1. RbBa2PCl2 (space group #187): LDA V/N 33 Å^3/atom
2. HfMn6Sn6 (space group #191), spin-polarized, FM: PBE net magnetization 1.0 μB/atom
3. AlCu (space group #187), -1% axial strain in the [1-100] direction: LDA average DOS within approximately ±0.2 eV of the Fermi level 0.225 states/eV per atom, average Fermi velocity 8.107 10⁵ m/s, strain energy E_s 0.680 meV/atom
4. Hg2Cd2S3Se (space group #156), -0.5% isotropic strain within the (11-20) plane: B3PW91 theoretical minimum direct energy gap 0.849 eV
5. PdPtNi (space group P3m1), on the lattice of CoPtNi: PBEsol net magnetization 0.4 μB/atom
6. Y2NF2Br (space group #187): HSE06@PBE theoretical energy band gap 4.1 eV
7. Ge2Sc2S5 (space group #164): HSEsol theoretical minimum direct energy gap 1.320 eV
8. SnBiSbSe4, 2D form: PBE+D3(BJ) (remark: doubtful) CBM depth below vacuum 4.9 eV
9. GeTiO4 (space group #216), -1.5% isotropic strain within the (001) plane: PBE theoretical minimum direct energy gap 4.334 eV
10. Cd2SSe (space group #156): PET-OMat-S (machine-learned potential) V/N 28 Å^3/atom
11. NaSr2SiCl (space group P4mm): r2SCAN density 2.002 g/cc, average nearest-neighbor distance 2.989 angstrom, a-axis lattice constant 6.149 angstrom, lattice parameter c 5.742 angstrom, average distance from the Cl site to its 4 nearest neighbors 3.076 angstrom
12. 3C-silicon carbide (space group #216), -3% axial strain in the [110] direction: GFN1-xTB (tight binding) theoretical minimum direct energy gap 3.660 eV [observed: unstrained SiC (cubic, F-43m): smallest direct gap = 6.0 eV (300 K)]
13. CsCl-type LiHg (space group Pm-3m): PBEsol (remark: doubtful; without LO-TO splitting) highest Γ-point phonon frequency 278 cm-1
14. ScZnAlO4 (space group R3m): MACE-MPA-0 (machine-learned potential) V/N 11 Å^3/atom
15. AlB5P6 (space group #38), pressure: 1.5 GPa: GFN1-xTB (tight binding) average DOS within approximately ±0.4 eV of the Fermi level 0.100 states/eV per atom
16. NaNO2 (sodium nitrite) (space group #44), +1.6% axial strain in the [001] direction: BLYP+D3(BJ) V/N 13 Å^3/atom [observed: unstrained NaNO2 (Imm2): volume = 13.00 Å³/atom (30 K, diffraction)]
17. Mn3O4 (manganese(II,III) oxide) (space group #227), pressure: 8 GPa: PBEsol (remark: doubtful) average DOS within approximately ±0.4 eV of the Fermi level 0.640 states/eV per atom, near-E_F spin polarization 45.86 %, highest spin magnetic moment among all atomic sites 3.979 μB [observed: Mn3O4 (hausmannite, I41/amd) at ambient pressure: ordered moment = 3.25 μB (for Mn, 4.7 K, octahedral B' site)]
18. Y2Al5N7 (space group #166): PET-MAD-S 1.6 (machine-learned potential) elastic stiffness c44 142.2 GPa, isotropic Poisson ratio (VRH) 0.230, longitudinal wave velocity of the polycrystalline aggregate 9.100 km/s, speed of sound (shear waves, polycrystal) 5.388 km/s, θ_D^el 824.1 K
19. BaPbSn2F8, 2D form, under an in-plane biaxial strain of +1.5%: PET-MAD-S 1.6+D3(BJ) (machine-learned potential) strain energy E_s 2.469 meV/atom, average in-plane stress σ_2D (+ tensile, − compressive) 0.937 N/m
20. W2Mo2S5Se3 (space group #156), -3% isotropic strain within the (0001) plane: PBE+D3(BJ) lattice strain Δd/d_0 of the (0001) planes 1.090 %
21. YCo3Ga2 (space group P6/mmm): PBE V/N 15 Å^3/atom [observed: volume = 15.18 Å³/atom (diffraction)]
22. In6Se5S, 2D form, under an in-plane biaxial strain of -1.2%: HSE06@PBE theoretical minimum direct energy gap 2.770 eV
23. Pb3Ti2O7 (space group #139): PBEsol formation enthalpy -2.2 eV/atom
24. SnSi2Ge3 (space group Imm2): PBEsol bulk elastic modulus 71 GPa
25. PdAg2Cu3Sn2 (space group #6): PET-OMAD-S (machine-learned potential) (remark: without LO-TO splitting) highest Γ-point phonon frequency 200 cm-1
26. ReSTe (space group R3m): PET-OMat-S (machine-learned potential) (remark: doubtful: it includes the strain energy of another functional's geometry) formation enthalpy 0.0 eV/atom
27. half-Heusler HfPtGe: PBEsol bulk elastic modulus 165 GPa
28. Ag2Cu3InSn2 (space group #6), pressure: 4.5 GPa: r2SCAN+D3(BJ) average DOS within approximately ±0.2 eV of the Fermi level 0.317 states/eV per atom
29. Cs2RbPb3I9 (space group #164): PET-OMAD-S (machine-learned potential) V/N 49 Å^3/atom
30. TiWO5 (space group #31), +0.8% isotropic strain within the (001) plane: PET-OMat-S (machine-learned potential) strain energy E_s 1.651 meV/atom, average of the two in-plane principal stresses (tension taken as positive) 2.330 GPa
31. KInP2S7 (space group #5), -0.75% isotropic strain within the (001) plane: LDA theoretical minimum direct energy gap 1.914 eV
32. YScInN3 (space group #156): r2SCAN+rVV10 elastic stiffness c33 362.8 GPa, elastic stiffness c44 97.56 GPa, isotropic Poisson ratio (VRH) 0.252, longitudinal wave velocity of the polycrystalline aggregate 7.359 km/s, speed of sound (shear waves, polycrystal) 4.239 km/s, θ_D^el 599.6 K